Simulation summary

Compound, Space group, Case, Theory, Remark, Atomic volume [Å3/atom], measured
In₂O₃, No. 12, -, PBEsol, -, 13.2, In2O3 (R-3c): volume 12.61 Å³/atom (diffraction)
TiLa₂CaO₆, No. 14, +0.75% uniaxial strain along [010], LDA, -, 13.1, -
willemite-II Si₃N₄, -, -, MACE-MPA-0 (machine-learned potential), -, 9.8, "Si3N4 (P63/m): volume 10.39 Å³/atom (150 K, diffraction)"
SnSSe, No. 9, +1.6% uniaxial strain along [010], MACE-MPA-0 (machine-learned potential), -, 31.6, -
HgCdSTe, No. 160, -, PET-OMAD-S (machine-learned potential), -, 29.6, -
ordered In₀.₁₂₅Ga₀.₈₇₅P, No. 156, +1% biaxial strain in the (0001) plane, LDA, -, 20.6, -
hexagonal Fe₂P, -, -, SevenNet-l3i5 (machine-learned potential), -, 11.2, "volume 11.42 Å³/atom (85 K, diffraction)"
rock-salt VC, -, -, PBE, -, 9.0, volume 9.14 Å³/atom (diffraction)
Cu₃Co, No. 67, -, EAM (force field), -, 12.1, -
zinc-blende InSb, No. 216, -, r2SCAN, -, 35.2, volume 33.98 Å³/atom (diffraction)
Mo, No. 229, -, r2SCAN+rVV10, -, 15.6, volume 15.58 Å³/atom (diffraction)
ZnGeS₂, No. 166, -, PBEsol, -, 17.4, -
hcp Mg, -, +1% biaxial strain in the (0001) plane, PBE, -, 23.2, unstrained Mg (P63/mmc): volume 23.24 Å³/atom (diffraction)
W3Mo5, C2, -1.2% biaxial strain in the (001) plane, EAM (force field), -, 15.6, -
AlGa₂P₃, No. 119, -, r2SCAN, -, 20.4, -
Sn₃SrBa₂O₉, No. 164, -, PBE, -, 14.4, -
Al₅BSb₆, No. 156, -, MACE-MPA-0 (machine-learned potential), -, 28.0, -
YGaAs₂, No. 156, -, MACE-MPA-0 (machine-learned potential), -, 28.7, -
Mn, Im-3m, -, PBEsol, -, 10.5, Mn (I-43m): volume 12.20 Å³/atom (diffraction)
K2SbNbO6, Pmm2, -2% biaxial strain in the (100) plane, PET-OMat-S (machine-learned potential), -, 12.8, -
ordered CdS₀.₅Te₀.₅, No. 156, -, revPBE+D3, -, 29.2, -
AlGaScN₃, No. 156, -, LDA, -, 9.4, -
In₆Te₇, No. 11, at 4 GPa, PBEsol, -, 27.5, -
Ti₂GeO₆, No. 5, -, rigid-ion Morse (force field), doubtful, 18.5, -
Hf₂Si₃C₃Sn₂, No. 160, -, MACE-MPA-0 (machine-learned potential), -, 16.4, -
WMoC2, R-3m, -, PBEsol, -, 10.2, -
Ru₃TiO₈, No. 10, -1% biaxial strain in the (001) plane, SevenNet-l3i5 (machine-learned potential), -, 10.7, -
ordered Hf₀.₅Zr₀.₅O₂, No. 115, -, PBE, -, 11.4, -
NbTi₂N₃, No. 164, -, PET-OMat-S (machine-learned potential), -, 10.1, -
PbLa₂Li₂Si₂, No. 36, -, PBEsol, -, 22.5, -
β-MnNi, -, -, PBE, -, 12.6, volume 13.23 Å³/atom (diffraction)
In₃P₂As, No. 156, -, PBEsol, -, 26.3, -